GGA-PBE run on AgAl4Ni2Ru (space group P4/mmm, tetragonal) finished: density of electronic states g(E) within roughly 0.2 eV on either side of the Fermi level = 0.466 states/eV per atom
PET-OMat-S (machine-learned potential) run on ferroelectric orthorhombic HfO2 finished: atomic volume = 11.2 Å³ per atom [observed: HfO2 (P21/c): volume 11.53 Å³/atom (diffraction)]
r2SCAN meta-GGA run on S3SeZr2, sheet finished: valence band maximum below the vacuum level = 7.01 eV
GGA-PBE run on AlC2MoTi2 (space group P6_3mc, hexagonal), -3% biaxial strain parallel to (11-20) finished: density of electronic states g(E) within roughly 0.4 eV on either side of the Fermi level = 0.343 states/eV per atom, strain energy E_s = 29.79 meV per atom, average in-plane normal stress (+ tensile, − compressive) = -13.17 GPa
r²SCAN+D3(BJ) run on SSe3SnZr (space group P3m1, trigonal), under biaxial strain of +2.4% in the (0001) plane, other dimensions fixed finished: hole conductivity effective mass (directional harmonic mean) = 0.737 m_0, strain energy E_s = 12.73 meV per atom, average in-plane normal stress (+ tensile, − compressive) = 3.254 GPa
GGA-PBE run on AlIn2N3 (space group P-3m1, trigonal), under uniaxial strain of -1.2% in the [11-20] direction finished: hole conductivity effective mass (directional harmonic mean) = 0.642 m_0
GFN1-xTB (tight binding) run on S3Se5W2Zr2 (space group P3m1, trigonal) (remark: doubtful: it relaxed to a cell whose proportions differ from the given one's by over 8%) finished: minimum optical phonon frequency ω_min at the Γ point (imaginary modes negative) = 13.99 cm⁻¹
r2SCAN meta-GGA run on HfZrGe2O8 (space group C2/m), +0.5% uniaxial strain along [010] finished: hole conductivity effective mass (directional harmonic mean) = 1.706 m_0
GGA-PBE run on Al6Se5S, sheet finished: electron affinity = 3.86 eV
GGA-PBE run on KO6ScTi2 (space group Amm2, orthorhombic) finished: density = 3.718 g/cm3, average nearest-neighbor distance = 1.968 Å, lattice constant a = 7.686 Å, b = 5.498 Å, lattice parameter c = 5.829 Å, mean distance d_avg of the 12 nearest atoms from the Sc site = 2.700 Å
GW (G₀W₀@PBE) run on Be2MgN2 (space group P-3m1, trigonal) finished: theoretical VBM–CBM gap = 5.76 eV
PET-OMAD-S (machine-learned potential) run on MoPt2Si3 (space group Pmc2_1, orthorhombic), under biaxial strain of +2% in the (001) plane, other dimensions fixed finished: strain energy E_s = 16.22 meV per atom, average in-plane normal stress (+ tensile, − compressive) = 8.515 GPa
HSE06@PBE run on F8GeSnSr2 (space group P4mm, tetragonal) finished: theoretical lowest direct bandgap = 4.611 eV
PBE+D4 run on Cu2O (space group Pn-3m, cubic) finished: theoretical VBM–CBM gap = 0.53 eV [observed: band gap 2.17 eV (300 K, direct)]
rigid-ion Morse (force field) run on B4 MgO, under uniaxial strain of -2.4% in the [1-100] direction finished: atomic volume = 12.0 Å³ per atom [observed: unstrained MgO (Fm-3m): volume 9.35 Å³/atom (300 K, diffraction)]
DFT-LDA run on N3NbTa2 (space group R32, rhombohedral), +0.8% biaxial strain parallel to (10-10) finished: lattice parameter c = 8.624 Å, density = 12.95 g/cm3, average nearest-neighbor distance = 2.209 Å, shortest Nb–X distance (X in the first shell) = 2.218 Å, longest Nb bond length in the first coordination shell = 2.227 Å, strain component in the direction normal to (10-10) = -0.463 %